Computed values

- C6H22Br4N2Sn in P-1: rVV10 E_form -0.37 eV/atom
- Nb4O5 in P42/nmc, -1.2% biaxial strain in the (100) plane: DFT-PBEsol V/N 11.5 Å3/atom [experimental value: unstrained Nb4O5 (P42/nmc): volume 11.83 Å³/atom (diffraction)]
- Ni-Al compound Ni5Al in P4/mmm: DFT-PBEsol V/N 10.8 Å3/atom
- aluminum molybdenum oxide Al6MoO12 in R-3: DFT-HSE06 E_form -2.77 eV/atom
- scandium orthoaluminate in P63/mmc: DFT-r2SCAN electron effective mass 0.73 m0
- lutetium bismuth oxide Lu2Bi4O9 in C2/m: EV93 electron effective mass 1.12 m0
- beta-zirconium monosilicide, under uniaxial strain of +1.5% in the [100] direction: DFT-PBEsol V/N 17.4 Å3/atom [experimental value: unstrained ZrSi (Cmcm): volume 17.49 Å³/atom (diffraction)]
- BaLaC in P4/nmm: DFT-r2SCAN ρ_calc 5.045 g/cm³, average nearest-neighbor distance 2.803 Å, unit cell dimension a 4.785 Å, c 8.289 Å, average C-site bond length (4 nearest neighbors) 2.558 Å
- copper aluminum gallium oxide Cu2AlGaO4 in R-3m: DFT-PBEsol polycrystalline shear modulus in the Voigt-Reuss-Hill approximation 71.75 GPa, Hill Young's modulus EH 189.3 GPa, single-crystal elastic constant C11 268.7 GPa, single-crystal elastic constant C12 83.21 GPa, single-crystal elastic constant C13 103.3 GPa
- C6H6S6 in P21/c: r²SCANh theoretical Eg^dir 3.386 eV
- Ag2HfO6S in Fm-3m, under 10 GPa: r²SCANh theoretical Eg^dir 4.367 eV
- Ag2SSeTl2 in I-4m2: DFT-r2SCAN E_form -0.30 eV/atom
- MgCdCu4O6 in Pmm2: PBEsol+DMFT largest screened d-shell local moment in the paramagnetic phase 0.844 μB, largest instantaneous d-electron local moment 0.940 μB
- iron nickel aluminum boride Fe2NiAl2B2 in Cmmm: SevenNet-l3i5 (machine-learned potential) polycrystalline shear modulus in the Voigt-Reuss-Hill approximation 76.20 GPa, Hill Young's modulus EH 198.2 GPa, Poisson's ratio (Voigt–Reuss–Hill average) 0.301, longitudinal wave speed cL in a polycrystal 6.791 km/s, isotropic aggregate VS 3.625 km/s, θD^el 558.4 K
- AlGaN2 in P3m1, -2.4% uniaxial strain along [11-20]: SCAN0 theoretical bandgap energy 4.72 eV
- Br2Ca3ClP in P4/mmm, constrained to the Ca3AsClBr2 lattice: DFT-HSE06 theoretical bandgap energy 2.67 eV
- Rb-K-Zn-Pb compound Rb3KZn2Pb2 in Pm, (001) biaxial strain, ε = -0.75%: DFT-PBEsol (remark: doubtful: the gap is so narrow that the bands may be inverted) mh* (harmonic average over directions) 0.980 m0
- Al4P4SZn in R3m: DFT-PBEsol static dielectric constant κ 10.4
- Sn2CdBi2 in I4/mmm: DFT-r2SCAN V/N 30.3 Å3/atom
- Na2ScCrO4 in P2/m: MACE-MPA-0 (machine-learned potential) (remark: without LO-TO splitting) highest optical phonon frequency at Γ 541 cm^-1
- C36H22Br3N10 in P-1, under 0.5 GPa: r²SCAN+D3(BJ) V/N 11.3 Å3/atom [experimental value: C36H22Br3N10 (P-1) at ambient pressure: volume 12.88 Å³/atom (293 K, diffraction)]
- Co3Pt4Cu5 in P3m1: PBEsol+DMFT largest screened d-shell local moment in the paramagnetic phase 1.330 μB, largest instantaneous d-electron local moment 1.808 μB, ratio of the quasiparticle effective mass to the band mass 2.401
- B2O9S2 in C2: DFT (LDA) electron effective mass 1.03 m0
- Mg2GeSiO6 in Cc: DFT-r2SCAN V/N 10.5 Å3/atom
- Co6Al5Ga3 in Pm: DFT-r2SCAN V/N 12.7 Å3/atom
- O6P4S in P21/c, under 1 GPa: r²SCAN+rVV10 V/N 14.9 Å3/atom
- YCoIn in C2/m: PET-OMat-S (machine-learned potential) (remark: without LO-TO splitting) highest optical phonon frequency at Γ 221 cm^-1
- Cr-Pd-Ag compound CrPd2Ag in P4/mmm, under 8 GPa: DFT-PBEsol near-Fermi-level density of states (DOS, window half-width ≈ 0.2 eV) 0.782 states/eV per atom, ⟨vF⟩ 3.081 10⁵ m/s, spin polarisation near the Fermi level 76.57 %, highest spin moment of any atom 3.110 μB, orbital magnetic moment of the most magnetic element 0.006 μB
- Ba2SrIn3Si3H3 in R3: MS1 V/N 23.1 Å3/atom
- W-Fe-Ir compound WFeIr2 in P4/mmm, constrained to the NbFeIr2 lattice: r²SCAN+SOC near-Fermi-level density of states (DOS, window half-width ≈ 0.2 eV) 0.508 states/eV per atom, highest spin moment of any atom 2.615 μB, maximum absolute local orbital moment 0.098 μB
- C2GeSi4 in R3m: DFT-PBEsol V/N 14.1 Å3/atom
- AgMn2SbTe4 in I-42m, constrained to the AgCu2SbTe4 lattice: DFT-HSE06 highest spin moment of any atom 4.487 μB